HfZr$_5$N$_6$ [C2/m, #12], (1 0 $\bar{1}$) face by r2SCAN → workfunction 2.15 eV
Mo2As2O9 [Pbcn] by r2SCANh (remark: without LO-TO splitting) → highest Γ-point phonon frequency 1047 cm^-1
chalcopyrite MgSnSb$_2$, (2 1 3) face by r2SCAN+rVV10 (remark: may be polar) → surface energy per unit area 0.66 J/m2
Ca$_4$As$_2$O$_9$ [P$\bar{3}$c1, #165], temperature: 300 by Boltzmann equation in PET-MAD, on a structure that the potential relaxed and DFT didn't → orientationally averaged κ$_{ph}$ at T = 300 K from the BTE with MLIP force constants 1.94 W/mK, lattice thermal conductivity along the most conductive direction at 300 K from the Boltzmann transport equation with a machine-learned potential 2.27 W/mK, lattice thermal conductivity along the least conductive direction at 300 K (BTE, machine-learned potential) 1.78 W/mK, lattice thermal conductivity anisotropy ratio κ$_{max}$/κ$_{min}$ at 300 K (BTE, machine-learned potential) 1.27, average lattice thermal conductivity without isotope scattering at 300 K from the Boltzmann transport equation with a machine-learned interatomic potential 1.99 W/mK, mean ratio of phonon linewidth to phonon frequency at 300 K from the Boltzmann equation with MLIP force constants 5.39 %
Fe$_2$WO$_6$ [Pbcn, #60], element: Fe by PBEsol+U+V (U and V by linear response) → PBEsol+U+V max. site moment 3.90 μ_B
orthorhombic SrSnO$_3$ [Pnma, #62], temperature: 300, carriers: electrons, doping: 19 by r2SCAN → electron drift mobility along the second-best axis at T = 300 K from AMSET 74 cm²/(V s), fraction of electron scattering due to polar phonons in the pure crystal at 300 K 97 %, 1/τ$_{POP}$ (electrons, pure crystal, 300 K) 61.1 per ps, AMSET-calculated mobility at 300 K for an electron concentration of 10¹⁹ cm⁻³ 90 cm²/(V s), σ (AMSET, n$_e$ = 10¹⁹ cm⁻³, T = 300 K) 145 S/cm, (S²σ)_max along the best-performing axis (n-type, T = 300 K, AMSET) 3.4 μW/(cm K²)
Na2WO4 [Fd-3m], gap: HSE06, wavelength: 589, thickness: 500 by r2SCAN with independent particles and HSE06's gap, at long wavelengths → index of refraction n(λ → ∞) at the independent-particle level 1.793, zero-frequency birefringence at the independent-particle level 0.000; vs measured: refractive index 1.679 (powder, at 589 nm, grain immersion)
AgMgInSe$_3$ [C222$_1$, #20] by HSE06 → theoretical minimum direct band gap 1.68 eV
Pt$_2$Ge$_3$ [Pnma, #62] by r2SCAN+rVV10 → current spin polarization P (majority minus minority) 0.00 %, r.m.s. velocity on the Fermi surface 6.98 10⁵ m/s, lowest intraband plasma frequency over all polarization directions 1.97 eV, ρ × λ 24.1 10⁻¹⁶ Ω m², ρλ figure of merit along the optimum axis 14.4 10⁻¹⁶ Ω m², ρλ along the worst axis 76.4 10⁻¹⁶ Ω m²
InAsSe [Pnma, #62], (1 0 1) face by r2SCAN+rVV10 → surface energy per unit area 0.58 J/m2
Ca3Al4Si6 [P-3m1] by anisotropic Eliashberg theory in r2SCAN → superconducting transition temperature from anisotropic Eliashberg theory with the r2SCAN functional 0.9 K
K$_5$Hg$_2$Te$_5$ [C2/m, #12], (0 0 1) face by r2SCAN+rVV10 → surface energy per unit area 0.23 J/m2